Simulation summary

compound; symmetry; case; measured; theory; remark; volume [Å³ per atom]
PdSnTeSe3; P21; +1% uniaxial strain along [010]; -; DFT-PBEsol; -; 25.0
SrAg3; No. 194; -; -; DFT-HSE06; -; 25.4
Ti5Al; No. 65; biaxial ε∥ = +0.8%, (001) plane; -; DFT-PBEsol; -; 16.4
Na2PtO3; C2/m; -; Na2PtO3 (C2/c): volume 11.23 Å³/atom (diffraction); LDA+U; -; 10.8
La4GeAsSe2; No. 10; -; -; DFT-r2SCAN; -; 29.6
LTO La2NiO4; -; pressure: 2.5 GPa; La2NiO4 (Cmce) at ambient pressure: volume 13.39 Å³/atom (diffraction); MACE-MPA-0 (machine-learned potential); doubtful: it relaxed to a cell whose proportions differ from the given one's by over 8%; 13.5
PrMo2Si2C; No. 123; -; volume 16.01 Å³/atom (295 K, diffraction); vdW-DF3-opt1; -; 16.0
Nb5Sb; No. 65; -; -; DFT-PBEsol; -; 18.0